Simulation summary

* Zr2Sn3S3Se7 in #1: r2SCAN+D3(BJ) calculated widest gap near the Fermi level 0.216 eV, calculated gap between filled and empty levels 0.216 eV
* rhombohedral GaF3, neutral F vacancy defect (VF), 32-atom simulation cell: r2SCAN-L calculated widest gap near the Fermi level 3.833 eV, calculated gap between filled and empty levels 0.419 eV [expt.: undoped GaF3 (rhombohedral, R-3c): band gap 9.6 eV]
* sodium yttrium thallium chloride NaYTl2Cl6 in #148, neutral Tl antisite on the Y site (TlY), 40-atom simulation cell: HSE06 calculated widest gap near the Fermi level 3.594 eV, calculated gap between filled and empty levels 3.594 eV
* Sb2Se2Te in #166, As substituting for Sb (AsSb), 1 out of 14: mBJ calculated widest gap near the Fermi level 0.857 eV, calculated gap between filled and empty levels 0.857 eV
* Cs3BP2 in C2/c: HSE06 calculated widest gap near the Fermi level 2.409 eV, calculated gap between filled and empty levels 2.409 eV
* InAsO4 in #63: PBEsol+D3(BJ) calculated widest gap near the Fermi level 1.582 eV, calculated gap between filled and empty levels 1.582 eV
* Ge2Sb4SeTe7 in #6, neutral Te vacancy defect (VTe) (site 6 of 7), 28-atom simulation cell: PBE0 (remark: doubtful) calculated widest gap near the Fermi level 0.487 eV, calculated gap between filled and empty levels 0.487 eV
* γ-InSe: HSEsol calculated widest gap near the Fermi level 0.633 eV, calculated gap between filled and empty levels 0.633 eV [expt.: band gap 1.35 eV (at an unstated temperature, from exciton peaks in transmission)]
* In6AlP4As3 in #8: HSE06 calculated widest gap near the Fermi level 0.965 eV, calculated gap between filled and empty levels 0.965 eV
* sodium magnesium copper fluoride NaMgCuF6 in #149, neutral interstitial H (H_i), 27-atom simulation cell: r2SCAN+rVV10 calculated widest gap near the Fermi level 4.254 eV, calculated gap between filled and empty levels 0.000 eV
* In2SnMoO8 in Cmmm: HSE06 calculated widest gap near the Fermi level 2.232 eV, calculated gap between filled and empty levels 2.232 eV
* Ba2TiSnO6 in Fm-3m, neutral Ti interstitial, 40-atom cell: B3LYP (remark: doubtful) calculated widest gap near the Fermi level 1.730 eV
* calcium magnesium copper phosphide Ca3Mg2Cu2P4 in #164, neutral Ca vacancy defect (VCa) (12-fold site), 33-atom simulation cell: r2SCAN calculated widest gap near the Fermi level 0.699 eV, calculated gap between filled and empty levels 0.000 eV
* yttrium scandium indium nitride YScInN3 in #59, Sn substituting for In (SnIn), 1 out of 8: PBEsol calculated widest gap near the Fermi level 1.110 eV, calculated gap between filled and empty levels 0.000 eV
* SrBeSbH in #156, Bi substituting for Sb (BiSb), 1 out of 9: LDA calculated widest gap near the Fermi level 1.390 eV, calculated gap between filled and empty levels 1.390 eV
* magnesium silver antimonide MgAgSb in #120: revM06 calculated widest gap near the Fermi level 1.731 eV, calculated gap between filled and empty levels 1.731 eV [expt.: band gap 0.16 eV (estimate from experiment)]